Simulation summary

Task: estimate the TPSS result for a (010)-cut slab of Ga2AlAsSb2 (~9 Å thick ({100} of the parent tetragonal lattice), outermost As replaced by N).
Answer: E_vac − E_F 4.55 eV

Task: estimate the DFT (PBEsol) result for the (100) surface of MnP-type NiSi (Pnma) (7.7 Å film).
Answer: E_vac − E_F 4.90 eV
Experimentally, NiSi (Pnma) has a work function of 4.84 eV.

Q: What does DFT (PBE) give for a (001)-cut slab of Sr2MnO4 (t ≈ 12 Å, outermost Sr atoms replaced with Ca) (remark: doubtful)?
A: The E_vac − E_F is 4.18 eV.

Q: What does PBE+D3(BJ) give for a 2D sheet of tungsten(IV) telluride (WTe2) (Pmn21, #31) (layer count 1)?
A: The E_vac − E_F is 4.36 eV.
Experimentally, WTe2 (Pmn21) has a work function of 4.9 eV ((001) face, laser ARPES).

Q: What does PW91 give for L21 TiCo2Mn (1 1 0) (4.1 Å thick layer) (remark: doubtful)?
A: The E_vac − E_F is 4.31 eV.

Task: estimate the DFT (PBE) result for TiMoN (1 0 0) (I-4m2, #119) (6.4 Å thick layer).
Answer: E_vac − E_F 3.85 eV

Q: What does DFT (r2SCAN) give for C40 niobium disilicide (0001) (P6222, #180) (8.8 Å thick layer)?
A: The E_vac − E_F is 4.01 eV.
When NbSi2 (P6222) is measured, the work function is 4.18 eV (298 K).

Q: What does rev-vdW-DF2 give for TaNb2N3 (0 1 0) (Amm2, #38) (5.9 Å thick layer)?
A: The E_vac − E_F is 4.46 eV.

Q: What does DFT (PBEsol) give for the (010) surface of Rh2SiGe (Pmc21) (19.3 Å film)?
A: The E_vac − E_F is 4.65 eV.

Q: What does hybrid DFT (HSE06) give for a (11-20)-cut slab of tantalum(III) nitride (TaN) (t ≈ 10 Å, outermost Ta atoms replaced with W) (remark: doubtful: this k-mesh is coarse for a metal)?
A: The E_vac − E_F is 4.93 eV.

Q: What does DFT (PBEsol) give for ReSTe (0 0 1) (F-43m, #216) (10.0 Å thick layer)?
A: The E_vac − E_F is 4.67 eV.

Task: estimate the LDA+U result for a 2D sheet of CuSnO2 (P4mm, #99) (3L) (remark: doubtful).
Answer: E_vac − E_F 5.42 eV